tetragonal BSi2As in I-42d (under an applied pressure of 3 GPa) was studied in r²SCAN+D4, where its volume per atom equals 15.7 Å³/atom. Within r²SCAN+D3(BJ), rhombohedral RaIn2Br6 in R3 is found to have a volume per atom of 40.0 Å³/atom. Within HISS, tetragonal WPd3 in I4/mmm (-1% uniaxial deformation along [110]) is found to have a volume per atom of 14.5 Å³/atom. Within GFN1-xTB (tight binding), rhombohedral In3Ga2P4Sb in R3m is found to have a volume per atom of 25.9 Å³/atom. Within BLYP, tetragonal ZrTiCu2Si4 in P4mm is found to have a volume per atom of 15.6 Å³/atom. Within r2SCAN meta-GGA, Ta5VCN2 in P3m1 is found to have a volume per atom of 13.1 Å³/atom. Within PET-MAD-S 1.6 (machine-learned potential), CdHg3Zn2S6 in P3m1 is found to have a volume per atom of 23.7 Å³/atom. MgPb2Ge2S5 in R3m was studied in HSE06 hybrid DFT, where its volume per atom equals 22.0 Å³/atom. tetragonal BaTiPb2O6 in P4mm was studied in r2SCAN meta-GGA, where its volume per atom equals 14.7 Å³/atom. Within PET-OMat-S (machine-learned potential), orthorhombic iron disulfide ((001)-plane biaxial strain: +1.5%) is found to have a volume per atom of 13.9 Å³/atom. As measured, unstrained FeS2 (Pnnm) has a volume of 13.61 Å³/atom (diffraction). Within OFR2, orthorhombic Cr2AlB2 in Cmmm is found to have a volume per atom of 9.3 Å³/atom. monoclinic Ca4Rh2NiPdZn2 in Cm was studied in r2SCAN meta-GGA, where its volume per atom equals 20.1 Å³/atom.